Computed values

MgCdB4H16 (Cmm2) / mBJ / calculated bandgap energy 6.80 eV
AlGaN2 (P-4m2), (100) surface, 14.1 Å film / PBE0 / calculated bandgap energy 4.12 eV
TiAl (P6̄m2, #187) / r²SCAN / calculated bandgap energy 0.00 eV; vs measured: TiAl (P4/mmm): band gap 0 eV (metallic, no gap)
GaAl₄P₃As₂ (100) (Imm2, #44), 5.9-Å-thick slab / HSE06@PBE / calculated bandgap energy 1.06 eV